Calculated properties

compound, symmetry, case, measured, functional, remark, result
BaCaHf2O6, I-42m, -, -, SevenNet-0 (machine-learned potential), without LO-TO splitting, highest zone-center phonon 781 cm⁻¹
monoclinic Pd4GeSi3, Pm, "(001) plane strained biaxially by +3.6%, remaining dimensions unchanged", -, PET-OMat-S (machine-learned potential), -, "energy relative to the unstrained cell 34.58 meV/atom; mean in-plane stress, positive in tension 9.168 GPa"
rhombohedral AgPO3, R3m, -, -, HSE06@PBE, -, computed band gap 3.1 eV
alpha-PtO2, P63mc, "uniaxial ε_[1-100] = -3%, ε⊥ = 0", "PtO2 (P-3m1): band gap = 1.3 eV (film, optical)", HSE06@PBE, -, computed band gap 2.9 eV
tetragonal MgPbF6, P4/mmm, at 6 GPa, -, r2SCAN meta-GGA, -, lattice constant a 4.078 Å; lattice constant c 7.874 Å; density 4.381 g/cm³; mean distance to the nearest neighbour 1.998 Å; shortest distance from Pb to its first shell of neighbours 1.992 Å; longest distance from Pb to its first shell of neighbours 2.039 Å
rhombohedral In2CS, R-3m, -, -, DFT (PBE), -, density of states at the Fermi level 0.245 states/eV per atom; mean Fermi velocity 5.886 10⁵ m/s
rhombohedral Ge3Si3N8, R3, -, -, r2SCAN meta-GGA, -, computed band gap 3.5 eV
Co2AlSb, Pmn21, -, -, MACE-MPA-0 (machine-learned potential), -, lowest optical phonon at the zone centre (negative if imaginary) 90.27 cm⁻¹
HfPtSSe3, -, "sheet, +2% biaxial strain in its plane", -, DFT (PBEsol), doubtful, ionization energy 5.6 eV
tetragonal Sr2HfTiO6, I4/m, "biaxial ε∥ = +0.8%, (110) plane", -, PET-MAD-S 1.6 (machine-learned potential), -, "energy relative to the unstrained cell 1.889 meV/atom; mean in-plane stress, positive in tension 2.917 GPa"
orthorhombic AlBNP, Pmm2, -, -, r2SCAN meta-GGA, doubtful: it includes the strain energy of another functional's geometry, formation energy -0.4 eV per atom
Sr2NbZrO6, P4/mmm, -, -, PBE+U, -, density of states within about 0.2 eV of the Fermi level 0.230 states/eV per atom; shear modulus (Hill average) 83.15 GPa; Young's modulus (Hill average) 213.0 GPa; elastic constant C11 328.8 GPa; elastic constant C12 77.83 GPa; elastic constant C13 81.48 GPa
InS, -, sheet, -, PBE+D3(BJ), -, ionization energy 6.4 eV
MgLi6Zn, P4/mmm, -, -, DFT-LDA, -, density of states within about 0.2 eV of the Fermi level 0.443 states/eV per atom
Al3InP4, P-43m, "+1% biaxial strain in the (001) plane, other dimensions held", -, SevenNet-l3i5 (machine-learned potential), -, "energy relative to the unstrained cell 2.272 meV/atom; mean in-plane stress, positive in tension 1.599 GPa"
hexagonal TiSeTe, P-6m2, "biaxial ε∥ = +1.5%, (0001) plane", -, rev-vdW-DF2, -, "density of states within about 0.2 eV of the Fermi level 0.591 states/eV per atom; energy relative to the unstrained cell 3.029 meV/atom; mean in-plane stress, positive in tension 1.427 GPa"